PBE+D3 run on cubic BaF2 [Fm-3m, #225] finished: volume = 20 Å³ per atom [measured: volume 19.86 Å³/atom (diffraction)]
MACE-MPA-0 (machine-learned potential) run on tetragonal Pt2Si, +2.4% biaxial strain in the (110) plane (remark: doubtful) finished: volume = 16 Å³ per atom [measured: unstrained Pt2Si (I4/mmm): volume 15.49 Å³/atom (diffraction)]
PET-OMat-S (machine-learned potential) run on monoclinic RhCu2Al6 [C2/m, #12], at 15 GPa finished: volume = 15 Å³ per atom
PBE+D3(BJ) run on trigonal W4Se5Te3 [P3m1, #156], -0.75% biaxial strain in the (0001) plane finished: volume = 21 Å³ per atom